DFT results

Q: What does r²SCAN+rVV10 give for BaP8 [P-1]?
A: The volume is 22.1 Å³/atom.

Q: What does r²SCAN give for Ni3Ga4Al3 [Im-3m]?
A: The volume is 14.3 Å³/atom.

Task: estimate the r²SCAN result for PrHfSbO6 [P312].
Answer: volume 14.2 Å³/atom

Q: What does r²SCAN give for Lu7Nb8AlC16 [P-1] (nonmagnetic calculation)?
A: The volume is 12.3 Å³/atom.

Task: estimate the r²SCAN result for PaHfTc2 [Fm-3m].
Answer: volume 18.7 Å³/atom

Task: estimate the r²SCAN+rVV10 result for NiAs-type TiAs.
Answer: volume 17.5 Å³/atom

Q: What does r²SCAN give for NdPdPt2B [P4mm]?
A: The volume is 16.3 Å³/atom.

Task: estimate the r²SCAN result for TaCd8Zn7Si16P32 [I-4].
Answer: volume 20.2 Å³/atom

Q: What does r²SCAN give for Cd16OSe15 [I-43m] (no spin)?
A: The volume is 27.8 Å³/atom.

Q: What does HSE give for Nd8YCr7O24 [P-1]?
A: The volume is 11.9 Å³/atom.

Q: What does r²SCAN+rVV10 give for Y5HfN6 [C2/m]?
A: The volume is 13.9 Å³/atom.

Q: What does r²SCAN give for EuIn2 [P6_3/mmc]?
A: The volume is 28.2 Å³/atom.
In experiments on it, the volume is 28.11 Å³/atom (diffraction).

Task: estimate the r²SCAN result for La2Ni2Ge [Immm].
Answer: volume 20.2 Å³/atom

Q: What does r²SCAN+rVV10 give for Bi2OSe2 [P4/nmm]?
A: The volume is 23.9 Å³/atom.

Task: estimate the r²SCAN result for Y3CBi [Pm-3m].
Answer: volume 23.8 Å³/atom

Q: What does r²SCAN give for BaGa2SiSe6 [P1]?
A: The volume is 26.9 Å³/atom.

Q: What does HSEsol give for Ag16InGa8Al7Se32 [I-4]?
A: The volume is 24.3 Å³/atom.

Task: estimate the r²SCAN result for BaCaGa4O8 [Imm2].
Answer: volume 13.9 Å³/atom
Experiment gives it a volume of 14.01 Å³/atom (293 K, diffraction).

Task: estimate the r²SCAN+rVV10 result for KScSe4 [P4/nbm].
Answer: volume 24.7 Å³/atom

Q: What does r²SCAN give for Ti2TaMo2 [R-3m]?
A: The volume is 16.4 Å³/atom.

Q: What does r²SCAN give for NaCu4Al8 [I4/mmm] (nonmagnetic calculation)?
A: The volume is 14.9 Å³/atom.

Q: What does r²SCAN+rVV10 give for Bi2MgTiO6 [R3]?
A: The volume is 12.4 Å³/atom.

Task: estimate the r²SCAN+rVV10 result for CuCd2GaSe2S2 [Cm].
Answer: volume 23.0 Å³/atom

Task: estimate the r²SCAN+U result for K2FeF5 [C2/m].
Answer: volume 14.9 Å³/atom
As measured, it has a volume of 15.10 Å³/atom (296 K, diffraction).

Q: What does HSE give for Na2ZnNb(PO4)3 [Cc]?
A: The volume is 12.8 Å³/atom.

Q: What does r²SCAN+U give for Ni7Al16SnO32 [Cm]?
A: The volume is 9.6 Å³/atom.

Task: estimate the r²SCAN result for Sr4BiTaV6O22 [P1].
Answer: volume 14.0 Å³/atom

Q: What does r²SCAN give for Mg3In2S6 [P-3m1]?
A: The volume is 21.9 Å³/atom.

Q: What does r²SCAN give for Ruddlesden–Popper Ba3Sn2O7?
A: The volume is 15.5 Å³/atom.

Task: estimate the r²SCAN+rVV10 result for 1T-HfSe2 [P-3m1].
Answer: volume 25.2 Å³/atom

Task: estimate the r²SCAN+U result for In3CrO6 [R-3].
Answer: volume 12.2 Å³/atom

Q: What does r²SCAN give for Ba4Al5 [P6_3/mmc]?
A: The volume is 32.1 Å³/atom.